At the QSGW level, CsMg$_{3}$ZnPAs$_{2}$ (Pmm2) shows a calculated E$_{g}$^dir of 2.159 eV and a median optical transition energy of 5.173 eV.
At the HSE06 level, FeAlGe (iron aluminum germanide) (I4mm) shows a bulk elastic modulus of 140 GPa.
According to r2SCAN, tetragonal Mo$_{2}$N (uniaxial [110] strain of +1.6%) has a DOS near E$_{F}$ (about ±0.2 eV) of 0.665 states/eV per atom, an E$_{strain}$ of 3.689 meV/atom and a σ (uniaxial, tension positive) of 6.233 GPa.
At the r2SCAN level, CuPo (F-43m) shows an E$_{f}$ of 0.16 eV per atom.
According to HSE12s, intermetallic HfTi$_{2}$Zn$_{2}$Al$_{2}$ (Cm) (Cm ordering, 70% unlike pairs) (remark: doubtful: it includes the strain energy of another functional's geometry) has a ΔE relative to the Cmmm configuration of -6.543 meV/atom.
At the PET-MAD-S 1.6 (machine-learned potential) level, K$_{4}$Zn$_{4}$As$_{2}$BiSb (I4mm) shows a lowest zone-centre optic mode frequency (negative when imaginary) of 58.10 cm⁻¹.
At the HSE06+D3(BJ) level, Ga2Te2ClBr (P-1) (P-1 order with 50% unlike pairs) shows a calculated VBM–CBM gap of 1.91 eV.
According to HSE06, B$_{3}$N$_{2}$As (R32) (-2.25% equibiaxial strain in (0001)) has a calculated VBM–CBM gap of 1.69 eV.
According to HISS, Ga$_9$Mn$_3$Y (C2/m) (on the lattice of YMn3Al9) has a calculated VBM–CBM gap of 0.00 eV.
At the PBEsol level, intermetallic CoPd$_{4}$In (Cmmm) shows an atomic volume of 14.7 Å³ per atom.
According to PBEsol+DMFT, WNi$_{2}$Si$_{2}$ (tungsten nickel silicide) (I4/mmm) has a largest lasting magnetic moment of any d shell in the paramagnetic regime of 0.010 Bohr magnetons, a largest instantaneous d-shell magnetic moment of 0.930 Bohr magnetons and a ratio of the quasiparticle effective mass to the band mass of 1.057.
According to LDA, Mg$_{5}$HgS$_{4}$Se$_{2}$ (P3m1) (-1.5% equibiaxial strain in (11-20)) has a hole conductivity effective mass (directional harmonic mean) of 0.452 m0.
According to EV93, Mg$_{2}$Hg$_{3}$ZnS$_{6}$ (magnesium mercury zinc sulfide) (P3m1) has a calculated E$_{g}$^dir of 1.073 eV.
According to PBEsol, ZnSnSeTe (I-4m2) has a crystal density of 6.546 g/cm³, an avg. NN distance r$_{NN}$ of 2.820 Å, a cell parameter a of 5.846 Å, a unit cell dimension c of 11.60 Å and an average of the 6 shortest interatomic distances from the Zn site of 2.917 Å.
At the HSE06 level, intermetallic NbIrGa$_{5}$ (P4/mmm) shows a DOS near E$_{F}$ (about ±0.2 eV) of 0.319 states/eV per atom.
According to r2SCAN, Nb$_{4}$ZnC$_{2}$As (P-6m2) (+0.75% equibiaxial strain in (0001)) has a strain perpendicular to the (0001) plane of -0.628 %.
According to r²SCAN+rVV10, Ga$_{2}$Se$_{3}$ (gallium selenide) (Pnma) has a strong-absorption edge at α = 10 × 10⁴ cm⁻¹ of 2.783 eV, a reflectance R at λ = 589 nm of 25.56 %, an optical constant n at 589 nm of 3.043, a k at 589 nm of 0.061, an optical constant n at 193 nm of 2.188 and a k at 193 nm of 2.209. In experiments on Ga2Se3 (F-43m), the refractive index is 2.7 (Wemple-DiDomenico fit to the index from reflectance below the gap).
At the PET-OMat-S (machine-learned potential) level, Mg$_{3}$Cu$_{2}$Zn$_{2}$P$_{4}$ (magnesium copper zinc phosphide) (P-3m1) shows an E$_{f}$ of -0.39 eV per atom.
At the LAK level, sillimanite (Al2SiO5) (Pnma) (remark: doubtful: it includes the strain energy of another functional's geometry) shows an E$_{f}$ of -3.26 eV per atom. Measurements on it find a formation enthalpy of -2587.8 kJ/mol (sillimanite, 298 K).
According to PBEsol, FeMnS$_{3}$ (iron manganese sulfide) (P2$_{1}$/m) has a DOS near E$_{F}$ (about ±0.2 eV) of 0.708 states/eV per atom, a spin polarization P close to the Fermi level of -31.29 % and a largest atomic spin magnetic moment of 2.242 Bohr magnetons.
At the evGW0@PBEsol level, Ba$_{4}$Zn$_{2}$PNAs$_{2}$ (Pm) ((001) biaxial strain, ε$_{∥}$ = -1.5%, ε$_{⊥}$ = 0) shows a calculated E$_{g}$^dir of 1.048 eV.
At the r2SCAN level, Ba2ZnAl (Imm2) (-2.25% biaxial strain in the (100) plane) shows an atomic volume of 31.7 Å³ per atom.
According to r2SCAN, G-phase MnAl$_{12}$ (+0.75% equibiaxial strain in (001)) has an atomic volume of 15.8 Å³ per atom.
According to rVV10, C$_{10}$H$_{10}$O$_{2}$S$_{2}$ (C2/c) has an atomic volume of 10.2 Å³ per atom. In experiments on it, the volume is 10.54 Å³/atom (153 K, diffraction).
According to LDA, KGaBr$_{6}$ (potassium gallium bromide) (P1) (remark: doubtful) has a hole conductivity effective mass (directional harmonic mean) of 3.364 m0.
At the SCAN level, CuV$_{2}$O$_{6}$ (copper vanadium oxide) (P-1) (uniaxial [001] strain of +2%) shows a magnetization M of 0.11 μ_B/atom.
According to PBEsol, PtAuPb2 (Pmma) (remark: doubtful: it relaxed to a cell whose proportions differ from the given one's by over 8%) has a DOS near E$_{F}$ (about ±0.2 eV) of 0.445 states/eV per atom and a structural energy difference relative to the P-3m1 form of 33.81 meV/atom.
According to PBEsol, Pb$_{2}$HgSeTe$_{2}$ (I4/mmm) (remark: without LO-TO splitting) has a maximum zone-center phonon frequency (no LO-TO splitting) of 161 cm⁻¹.
At the MS-B86bl level, intermetallic Mn$_{2}$RuGa (P4/mmm) (remark: not the ground state) shows an E$_{f}$ of -0.12 eV per atom.
At the HSE12 level, BaMoS3 (Pm-3m) shows a calculated VBM–CBM gap of 0.00 eV.
According to r²SCAN+D3(BJ), C$_{18}$H$_{10}$Te$_{4}$ (P-1) has an E$_{f}$ of 0.16 eV per atom.
According to PET-OMat-S (machine-learned potential), Ru5Sn2Si (I4/mmm) (remark: doubtful: it relaxed to a cell whose proportions differ from the given one's by over 8%) has an E$_{f}$ of 0.03 eV per atom.